Simulation summary

| Formula | Space group | Method | Result | measured |
|---|---|---|---|---|
| strontium bismuth oxide Sr₄Bi₂O | #139 | DFT-HSE06 | density ρ 5.893 g cm⁻³; nearest-neighbor distance averaged over all atoms 2.888 Å; lattice constant a 5.015 Å; cell parameter along the c axis 17.58 Å; avg. NN distance (Sr) 2.723 Å | a = 4.995 Å (single crystal, 298 K, single-crystal X-ray diffraction) |
| rubidium tin antimonide RbSnSb | #160 | DFT-r2SCAN | density ρ 4.585 g cm⁻³; nearest-neighbor distance averaged over all atoms 3.197 Å; lattice constant a 4.429 Å; cell parameter along the c axis 20.84 Å; avg. NN distance at the Sb site (3 neighbors) 2.925 Å | - |